Computed values

[PBE+D3(BJ)] hexagonal InAlTe₃ [P6₃/mmc, no. 194]: volume = 31.1 Å³/atom
[PBE+D3(BJ)] hexagonal WCrAs₂Cl₂ [P6̄m2, no. 187]: net moment = 0.08 μB/atom
[PET-OMAD-S (machine-learned potential)] rhombohedral YAlO₃ [R3̄, no. 148], +0.5% biaxial strain in the (0001) plane: volume = 11.3 Å³/atom; vs experimental value: unstrained YAlO3 (P63/mmc): volume 12.34 Å³/atom (diffraction)
[HSE06@PBE] orthorhombic Al₃B₅N₈ [Pmm2, no. 25]: calculated band gap = 4.26 eV
[Stillinger-Weber (force field)] trigonal ordered Cd₀.₅Zn₀.₅S [P3m1, no. 156], +1% biaxial strain in the (10-10) plane: energy relative to the unstrained cell = 1.974 meV/atom, mean in-plane stress, positive in tension = 1.398 GPa
[vdW-DF2] trigonal LiCaAlF₆ [P3̄1m, no. 162] (remark: doubtful: it includes the strain energy of another functional's geometry): energy relative to the P-31c order = 327.6 meV/atom
[DFT-PBEsol] Sn5Si3 [Cm], +1.5% shear strain between [010] and [001]: energy relative to the unstrained cell = 0.605 meV/atom, shear stress = 0.461 GPa
[MACE-MPA-0 (machine-learned potential)] trigonal Hf₃V₃Al₆C₁₀ [P3̄m1, no. 164], -2.25% biaxial strain in the (0001) plane: energy relative to the unstrained cell = 19.91 meV/atom, mean in-plane stress, positive in tension = -13.09 GPa
[WC] tetragonal NbCo₂Al [P4/mmm, no. 123] (remark: doubtful: it includes the strain energy of another functional's geometry): energy of formation = -0.37 eV/atom
[DFT-PBE] monoclinic Sr₂ZrNbO₆ [C2/m, no. 12]: density of states within about 0.2 eV of the Fermi level = 0.239 states/eV per atom
[PBE+D3(BJ)] defect chalcopyrite HgGa₂Se₄, -3% biaxial strain in the (110) plane: mean electron mass = 0.11 m_e
[r²SCAN+D3(BJ)] In4S3Se3 [P2/m]: energy of formation = -0.73 eV/atom